Simulation summary

At the r2SCAN+D3(BJ) level, HfTaSSe3 (space group Pm) shows an a-axis lattice constant of 6.162 Å, a b of 3.568 Å, a c of 6.204 Å, a crystal density of 7.650 g/cc, an average nearest-neighbor distance of 2.546 Å and a cell angle beta (conventional cell) of 90.06 °.
According to DFT-r2SCAN, CuZrP2 (space group P4/nmm, No. 129) has a ΔEf of -0.85 eV per atom.
At the DFT-PBEsol level, Y2NiAs2 (space group P6_3/mmc, No. 194) shows a volume of 20.0 Å3/atom.
At the DFT-HSE06 level, the V_N⁰ defect (2-fold site) in RbLaSiC4N8 (space group I-4, No. 82) (30-atom cell, chemical potentials of the pure elements) (remark: doubtful: it includes the strain energy of another functional's geometry) shows a formation energy E_f of 3.29 eV.
According to GW (G₀W₀@r2SCAN), the (11-20) facet of InAlO3 (space group R3c, No. 161) (7.7-Å-thick slab) has a calculated smallest direct gap of 4.184 eV.
According to DFT-r2SCAN, the (10-11) facet of SrMn2F6 (space group P-31m, No. 162) (14.0-Å-thick slab) has a magnetic moment of 1.11 Bohr magnetons per atom.
According to DFT-r2SCAN, the V_C⁰ defect (site 4 of 6) in HfTi3Si2C6 (space group P3m1, No. 156) (48-atom host supercell) has an average outward displacement of the defect's nearest neighbors of -0.002 Å and a maximum host-atom displacement Δr_max of 0.123 Å.
According to optPBE-vdW, the Ir_Pt defect in Cu3Au-type VPt3 (1 out of 24) has a density of states within about 0.4 eV of the Fermi energy of 1.058 states/eV per atom, a spin polarisation in the vicinity of the Fermi level of 61.72 %, a cell spin magnetic moment of 9.409 μB and a maximum site-projected spin moment of 1.413 μB.
At the optB88-vdW level, the (11-20) facet of MgLa2SnO6 (space group R-3, No. 148) (11.4-Å-thick slab) (remark: doubtful: it includes the strain energy of another functional's geometry) shows a surface formation energy of 1.34 J/m².
At the DFT-r2SCAN level, a neutral In vacancy (next to 4 P) in In4GaP4As (space group I-4m2) (30-atom cell) (remark: doubtful: the moment doesn't fit the electron count, so bands are partly filled on this k-mesh) shows a cell spin magnetic moment of 2.468 μB and a maximum site-projected spin moment of 0.422 μB.
According to DFT-r2SCAN, the (101) facet of ZrTiSn (space group P4/nmm, No. 129) (10.6-Å-thick slab) has a surface formation energy of 2.10 J/m².
According to HISS, the (001) facet of Y2RhAl4Ge2 (space group I4/mmm, No. 139) (9.8-Å-thick slab) has a density of states within about 0.2 eV of the Fermi energy of 0.514 states/eV per atom.
At the HISS level, the (110) facet of SrTcO3 (space group C2/m, No. 12) (10.4-Å-thick slab) (remark: doubtful: it includes the strain energy of another functional's geometry) shows a surface formation energy of 0.85 J/m².
According to DFT-HSE06, the (110) facet of PtCuAl (space group F-43m, No. 216) (8.2-Å-thick slab) has a calculated Eg of 0.00 eV.
At the vdW-DF-C09 level, the Co_Mn defect in SrMnNiAs2 (space group I-4m2, No. 119) (1 out of 5) shows a density of states within about 0.4 eV of the Fermi energy of 0.754 states/eV per atom, a spin polarisation in the vicinity of the Fermi level of 13.16 %, a cell spin magnetic moment of 12.52 μB and a maximum site-projected spin moment of 3.054 μB.
According to DFT-PBEsol, the V_Y⁰ defect in YNi4Sb2 (space group P4_2/mnm, No. 136) (28-atom host supercell) has a density of states within about 0.4 eV of the Fermi energy of 0.842 states/eV per atom.
At the DFT-HSE06 level, the (10-10) surface of RhCo (space group P-3m1) (9.0 Å film) (remark: doubtful: the cells may be in different spin or electronic states, so their differences needn't come from the stated change) shows a density of states within about 0.2 eV of the Fermi energy of 0.430 states/eV per atom, a spin polarisation in the vicinity of the Fermi level of -41.58 % and a maximum site-projected spin moment of 2.206 μB.
At the DFT (LDA) level, the (11-20) surface of InAlAsSb (space group R3m) (6.5 Å film) shows an ionization potential of 5.10 eV.
At the HSEsol level, Pd6AuZn2 (space group Fmmm) shows a density of states within about 0.2 eV of the Fermi energy of 0.316 states/eV per atom.
According to r2SCAN+rVV10, Sn substituting for In (site 2 of 2) in CdIn2Se4 (space group Fmm2) (1 in 8) has a calculated width of the largest electronic gap close to EF of 0.919 eV and a calculated energy of the lowest unoccupied state relative to the highest occupied state of 0.000 eV. In the lab, undoped CdIn2Se4 (P-42m) shows a band gap of 1.55 eV (photocurrent spectral response in a photoelectrochemical cell).
According to DFT-r2SCAN, Pb substituting for In (site 2 of 2) in In2Al5As5Sb2 (space group Cm) (1 in 6) (remark: doubtful) has a ΔE_sub of 1.45 eV.
At the SCAN+rVV10 level, the In_Pb defect in scrutinyite (PbO2) (1 out of 8) shows a cell spin magnetic moment of 1.035 μB and a maximum site-projected spin moment of 0.422 μB.
According to DFT (LDA), a two-dimensional structure of TaSe2H (space group R3m, No. 160) (2 ML) has an ionization potential of 5.72 eV.
According to DFT-PBEsol, the V_Zn⁰ defect (7-fold site) in ordered SrMg0.25Zn0.75 (space group Pmm2, No. 25) (32-atom host supercell) has a density of states within about 0.4 eV of the Fermi energy of 0.922 states/eV per atom.